Computed values

3R-tungsten disulphide (R3m) | PBE+D3(BJ) | computed direct band gap: 1.928 eV [measured: smallest direct gap 2.06 eV (3R, 77 K, A exciton transition energy, exciton binding not added)]
B3Al2As5 (C2), (100)-oriented surface, 4.1 Å thick film | HSE06@PBE | computed direct band gap: 0.998 eV
Al5P3As2 (Imm2) | DFT-PBE | computed direct band gap: 1.504 eV
SiGe (R-3m), (0001)-oriented surface, 19.2 Å thick hydrogen-passivated film | HSE06@PBE | computed direct band gap: 1.681 eV
Lu4S5O (C2), (100) surface, 19.6 Å film | HSE06+D3(BJ) | computed direct band gap: 3.630 eV
KSbSe2 (P2/c), (001) surface, 12.5 Å film | HSE06@PBE | computed direct band gap: 1.815 eV
MgZnSe2, (11-20) film, about 8 Å thick ({110} on the underlying cubic axes), with Te for the outermost Se | hybrid DFT (HSE06) | computed direct band gap: 3.179 eV
chalcopyrite AGS, (110)-oriented surface, 6.1 Å thick film | HSE06@PBE | computed direct band gap: 2.939 eV [measured: bulk AgGaS2 (I-42d): band gap 2.73 eV]
cubic cadmium(II) fluoride, (110)-oriented surface, 9.4 Å thick film | HSE06@PBE | computed direct band gap: 5.306 eV [measured: bulk CdF2 (Fm-3m): smallest direct gap 8.4 eV]
monoclinic yttrium(III) oxide, (100)-oriented surface, 18.2 Å thick film | DFT-PBEsol | computed direct band gap: 3.705 eV [measured: bulk Y2O3 (Ia-3): band gap 5.5 eV]
Be3CdS3Se (R3m), (11-20) surface, 3.6 Å film | DFT-PBEsol | computed direct band gap: 3.251 eV
In2TeS (Pmn21), (100) surface, 4.2 Å film | hybrid DFT (HSE06) | computed direct band gap: 1.804 eV
GaInN2 (R3m), (11-20)-oriented surface, 8.5 Å thick film | DFT-PBE | computed direct band gap: 0.608 eV [measured: In0.5Ga0.5N (alloy, wurtzite, P63mc): band gap 1.75 eV (film, 295 K, optical absorption)]
gallium antimonide (GaSb), thin film exposing the (10-10) face, around 8 angstroms thick, outermost antimony swapped out for phosphorus | GLLB-SC | computed direct band gap: 1.303 eV
beta-gallia (C2/m), (100)-oriented surface, 17.9 Å thick film | DFT-PBE | computed direct band gap: 2.199 eV [measured: bulk Ga2O3 (β, C2/m): smallest direct gap 4.9 eV (ARPES)]
HgCd4S5 (I-4m2) | LAK | computed direct band gap: 1.331 eV
NaNO2 (Imm2), (110) surface, 14.8 Å film | revTPSS | computed direct band gap: 2.743 eV [measured: bulk NaNO2 (Imm2): optical gap 3.22 eV (77 K, optical absorption onset)]
cuprite (dicopper oxide), (111)-oriented surface, 7.3 Å thick film | DFT (r2SCAN) | computed direct band gap: 0.764 eV [measured: bulk Cu2O (Pn-3m): band gap 2.16 eV]
sodium lanthanum oxide (NaLaO2) (I4_1/amd) | PBE+D3 | computed direct band gap: 3.076 eV
β-germanium(IV) nitride (P6_3/m), (0001)-oriented surface, 6.2 Å thick film | hybrid DFT (HSE06) | computed direct band gap: 2.163 eV
AlScN2 (P3m1), (11-20)-oriented surface, 6.7 Å thick film | hybrid DFT (HSE06) | computed direct band gap: 3.270 eV
ZrHf2Se6 (C2/m), atomically thin sheet, 1L nanosheet | DFT (LDA) | computed direct band gap: 0.504 eV
anhydrite (CaSO4) (Cmcm), (001) surface, 14.0 Å film | hybrid DFT (HSE06) | computed direct band gap: 7.851 eV
BPS4 (I-4), (100) surface, 5.3 Å film | PBE0@PBE | computed direct band gap: 4.234 eV [measured: bulk BPS4 (alloy, Ibam): band gap 3.3 eV (UV-vis-NIR spectroscopy)]
stannic oxide (SnO2) (P3_221), (0001)-oriented surface, 10.4 Å thick film | HSE06@PBE | computed direct band gap: 3.344 eV [measured: bulk SnO2 (rutile, P42/mnm): band gap 3.6 eV (direct, low temperature)]
AlIn4P5 (R3m) | DFT (LDA) | computed direct band gap: 0.738 eV [measured: Al0.2In0.8P (P63mc): band gap 1.8 eV (nanostructure, 300 K, broad cathodoluminescence peak assigned to the shell)]
Sn2SSe (Pmc2_1), atomically thin sheet, 1L nanosheet | HSE06@PBE | computed direct band gap: 1.816 eV
MoSTe (P63mc) | hybrid DFT (HSE06) | computed direct band gap: 1.892 eV
KCsH2F4 (I422), (100)-oriented surface, 8.9 Å thick film | DFT-PBEsol (remark: doubtful: the cells may differ in a second way, such as a distortion that only some of them made, so their differences needn't come from the stated change) | computed direct band gap: 6.464 eV
lautite (CuAsS) (Pnma), (010)-oriented surface, 3.8 Å thick film | DFT-PBEsol (remark: doubtful: the gap is so narrow that the bands may be crossed or inverted) | computed direct band gap: 0.099 eV
MgGeN2 (P3m1) | r2SCAN+D3(BJ) | computed direct band gap: 0.706 eV [measured: MgGeN2 (Pna21): band gap 4.28 eV (film, optical transmittance)]
γ-tellurium dioxide (P2_12_12_1), (010)-oriented surface, 7.7 Å thick film | HSE06@PBE | computed direct band gap: 4.457 eV [measured: bulk TeO2 (alpha-TeO2 (paratellurite), P41212): smallest direct gap 3.79 eV (powder, diffuse reflectance spectroscopy)]